First-principles data

monoclinic ordered HgIn0.5Ga1.5Se4 [C2, no. 5]; PBEsol; average volume per atom 26 Å^3/atom
(11-20)-oriented rhombohedral ordered Cd0.5Hg0.5S0.5Se0.5 surface [R3m, no. 160], 6.4 Å thick; PBEsol; mean nearest-neighbour distance 2.520 Å; vertical distance between the film's topmost and bottommost nuclei 4.746 Å; shortest interatomic distance d_min 2.460 Å
rhombohedral InBPSb [R3m, no. 160], neutral vacant P site (Va_P), 28-atom host supercell; r2SCAN; largest displacement of a host atom 0.435 Å
SnGe [Pmm2]; LDA; mean density of states in a window of roughly ±0.2 eV centred on EF 0.116 states/eV per atom
(001)-oriented rock-salt NaBr surface [Fm-3m, no. 225], 11.9 Å thick; AM05; electron affinity 1.7 eV; vs lab value: NaBr (Fm-3m): electron affinity = 0.4 eV (experimental parameter quoted from the review by Poole et al.)
1T-HfS2 [P-3m1, no. 164], atomically thin sheet, thickness of 5 layers; LDA; directionally averaged hole effective mass (harmonic mean) 3.869 m_e
(11-20)-oriented trigonal Si3Ge2Sn surface [P3m1, no. 156], d_slab = 4.1 Å, hydrogen termination; RPBE (remark: doubtful: it includes the strain energy of another functional's geometry); surface formation energy with respect to the bulk and H2 molecules 0.049 J/m2
orthorhombic ordered Rb0.5K0.5AlF4 [Cmmm, no. 65], Ga on the Al site (Ga_Al), 1 out of 4; PBE0@PBE; calculated widest DOS gap near the Fermi level EF 9.611 eV; calculated HOMO-LUMO energy gap ΔEHL 9.611 eV
trigonal ReMo3S7Te [P3m1, no. 156]; r2SCAN+D3(BJ); mean density of states in a window of roughly ±0.4 eV centred on EF 0.174 states/eV per atom
NaTl-type LiZn [Fd-3m], Pb substituting for Zn, 1 in 16; PBEsol; a-axis lattice constant 6.125 Å; average nearest-neighbor distance at the 8-coordinate dopant site 2.779 Å; volumetric strain based on volume per atom 3.166 %
orthorhombic Ta2O5 [Pmmn, no. 59]; PBE0@PBE; calculated bandgap energy 4.7 eV; vs lab value: Ta2O5 (phase not stated): band gap = 4.1 eV (approximate value)
ScInN2 [Pmmn], (010) surface, 6.9 Å film; PBE; electron affinity 3.0 eV
Ti7CN6 [R-3m], Zr substituting for Ti (site 4 of 4), 4.76% Zr; r2SCAN; a-axis lattice constant 3.016 Å; lattice parameter c 51.75 Å; average nearest-neighbor distance at the 6-coordinate dopant site 2.196 Å; volumetric strain based on volume per atom 1.422 %
monoclinic SnSSe [C2/m, no. 12], atomically thin sheet, thickness of 3 layers; r2SCAN; electron affinity 5.3 eV
TiWSi4 [F222], (110) surface, 4.0 Å film; LDA; mean nearest-neighbour distance 2.532 Å; vertical distance between the film's topmost and bottommost nuclei 2.338 Å; shortest interatomic distance d_min 2.490 Å
A-La2O3, neutral Cu interstitial defect (Cu_i), 30-atom host supercell; r2SCAN0; calculated widest DOS gap near the Fermi level EF 2.806 eV; calculated HOMO-LUMO energy gap ΔEHL 1.791 eV; maximum site-projected spin moment 0.236 μB; vs lab value: undoped La2O3 (P-3m1): band gap = 5.4 eV